CeFe9Si4 (I4/mcm): calculated and measured properties

Net moment: calculated: r2SCAN meta-GGA 1.441 μB/atom | experiment: 0.4071 μB (saturation moment per atom, tetragonal, ordered NaZn13-derived, 10 K, SQUID magnetometry at 7 T)
Band gap: calculated: r2SCAN meta-GGA 0.00 eV | experiment: 0 eV (metallic, no gap)